Computed values

| Compound | Symmetry | Case | Theory | Volume [Å³/atom] | experiment |
|---|---|---|---|---|---|
| delta′-NbN | P63/mmc | - | DFT-PBEsol | 10 | volume = 10.55 Å³/atom (diffraction) |
| HfTi3AlN3 | P-3m1 | -0.5% uniaxial strain along [0001] | CHGNet 0.3.0 (machine-learned potential) | 12 | - |
| tetragonal AuSbS2 | P4mm, tetragonal | - | revPBE+D3(BJ) | 21 | - |
| Mo2Si5C7 | R3m | at 8 GPa | SevenNet-l3i5 (machine-learned potential) | 11 | - |